Computed values

Calculations on mullite-type Bi₂Fe₄O₉ with r2SCAN+rVV10 yield a bulk modulus of 92 GPa. Experimentally, it has a bulk modulus of 74 GPa (X-ray diffraction in a diamond anvil cell). Calculations on Sc₅ZrCo₄ (P4/mmm) with DFT-r2SCAN yield a bulk modulus of 89 GPa. With DFT-r2SCAN, we obtain for Ni₃Pt₄Zn (I4/mmm) a bulk modulus of 219 GPa. Calculations on Fe(SeO3)F (P21/c) with r2SCAN+U yield a bulk modulus of 71 GPa. Calculations on PaPt2Al (P63/mmc) with DFT-r2SCAN yield a bulk modulus of 180 GPa. Calculations on Sc₅TiN₆ (C2/m) with DFT-r2SCAN yield a bulk modulus of 227 GPa. With DFT-r2SCAN, we obtain for WCrB (Pnma) a bulk modulus of 336 GPa. Calculations on Mg4SiS6 (Cc) with DFT-r2SCAN yield a bulk modulus of 41 GPa. Calculations on Li5ScO4 (Pbca) with DFT-r2SCAN yield a bulk modulus of 70 GPa. With r2SCAN+rVV10, we obtain for ScHf₃N₄ (Pm3̄m) a bulk modulus of 273 GPa. With r2SCAN+rVV10, we obtain for HgCd₂Te₂S (Cmc2₁) a bulk modulus of 48 GPa. Calculations on Sm₂Se₂S (Pnma) with r2SCAN+rVV10 yield a bulk modulus of 79 GPa. Calculations on Mg₂AlO₂(BO₃) (Pbam) (no spin) with DFT-r2SCAN yield a bulk modulus of 174 GPa. With r2SCAN+rVV10, we obtain for Ag₂SnTe₂Se (Cmc2₁) a bulk modulus of 45 GPa. With DFT-r2SCAN, we obtain for Fe2B2O5 (P-1) a bulk modulus of 130 GPa. With DFT-r2SCAN, we obtain for ZnInAlSe4 (I-4) a bulk modulus of 39 GPa.